DFT results

crystal, space group, system, functional, mean atomic volume [Å^3/atom], experiment
Pb2ZrTiO6, P4mm, -, SevenNet-l3i5 (machine-learned potential), 14, -
ordered NiGe0.25Si0.75, P21, at 6 GPa, DFT-r2SCAN, 12, -
CdHgBeTe3, P3m1, -, PBE+D3(BJ), 30, -
CrNbC2, P4/mmm, -, PET-OMat-S (machine-learned potential), 10, -
CoAl3, Pm-3m, -2.4% uniaxial strain along [111], DFT (LDA), 13, -
SrBaTi2O6, Amm2, -, DFT-r2SCAN, 12, -
Ta3W2Cr3N4, P4mm, +1.2% biaxial strain in the (001) plane, DFT-PBE, 12, -
ZrGeO4, I-4m2, -, DFT-PBEsol, 13, ZrGeO4 (I41/a): volume 10.41 Å³/atom (diffraction)
Sn2Ge2SSe3, Pm, -, r2SCAN+rVV10, 25, -
ordered Cd0.75Hg0.25Te, Pm, +1.5% uniaxial strain along [010], DFT-PBE, 36, -
beta-BiI, -, +0.5% biaxial strain in the (100) plane, PET-OMAD-S+D3(BJ) (machine-learned potential), 36, unstrained BiI (C2/m): volume 39.78 Å³/atom (diffraction)
Sr3SiSe, P3m1, at 4 GPa, DFT-PBEsol, 29, -
ordered Mg0.75Zn0.25O, Pm-3m, +1.2% uniaxial strain along [111], PET-MAD-S 1.6 (machine-learned potential), 9, -
antifluorite K2O, Fm-3m, -0.8% uniaxial strain along [111], DFT (LDA), 20, unstrained K2O (Fm-3m): volume 22.22 Å³/atom (diffraction)
ordered Si0.5Ge0.5, P-6m2, +1% uniaxial strain along [11-20], GFN1-xTB (tight binding), 23, -
Ge2BiSbTeSe4, Cm, -3.6% biaxial strain in the (100) plane, DFT-PBEsol, 26, -